First-principles data

ordered Mg0.25Cd0.5Hg0.25Te (space group Pm), pressure: 6 GPa by PBEsol (remark: without LO-TO splitting) → top optical phonon 299 cm⁻¹
P2S (space group P21/m) by rVV10 → volume 20.8 Å³ per atom
scandium orthoaluminate (ScAlO3) (space group P21/m), (100) biaxial strain, ε = -1.5% by MACE-MPA-0 (machine-learned potential) → volume 12.0 Å³ per atom [experiment: unstrained ScAlO3 (Pnma): volume = 9.30 Å³/atom (diffraction)]
In7P2As3Sb2 (space group R3m), [1-100] axis strained uniaxially by -0.75% by HSE06 → energy relative to the unstrained cell 0.461 meV/atom, uniaxial stress, positive in tension -0.650 GPa
Mn4TlAl (space group Cmmm) by HSEsol → lowest optical phonon at the zone centre (negative if imaginary) -36.95 cm⁻¹
β-cristobalite silicon(IV) oxide (space group I-42d), +4.5% biaxial strain parallel to (100), zero out-of-plane strain by PBEsol → energy relative to the unstrained cell 19.25 meV/atom, mean in-plane stress, positive in tension 4.625 GPa
LiAgIn2S4 (space group I-4) by PET-MAD-S 1.6 (machine-learned potential) → lowest optical phonon at the zone centre (negative if imaginary) 48.24 cm⁻¹
Cs3NaW2O8 (space group P-3m1) by HSE06 → energy of formation -2.18 eV per atom
BiAlS3 (space group P21/m) by PBEsol → hole mass (harmonic mean over directions) 0.476 m_e, shear modulus (Hill average) 21.78 GPa, Young's modulus (Hill average) 55.99 GPa, Poisson's ratio (Hill average) 0.285, longitudinal speed of sound in a polycrystal 3.884 km/s
ordered CuSn0.5Si0.5S2 (space group I-42m) by PBEsol → mean electron mass 0.84 electron masses
NiAgIn4 (space group P4/mmm) by PET-OMat-S (machine-learned potential) (remark: without LO-TO splitting) → top optical phonon 172 cm⁻¹
CaGaInS4 (space group P4/nbm) by SevenNet-0 (machine-learned potential) → lowest optical phonon at the zone centre (negative if imaginary) -30.05 cm⁻¹
CaHg3F8 (space group Pm-3m) by PBEsol → energy of formation -2.04 eV per atom
NaBi2TaO6 (space group R3), (10-10) biaxial strain, ε = -1.5% by HSEsol → computed smallest direct gap 4.200 eV
Sr2LaSi6 (space group P6/mmm) by HSE06 (remark: doubtful) → density of states within about 0.2 eV of the Fermi level 0.492 states/eV per atom
MoPd4 (space group I4/m), +1% biaxial strain in the (001) plane by SevenNet-l3i5 (machine-learned potential) → lowest optical phonon at the zone centre (negative if imaginary) 107.8 cm⁻¹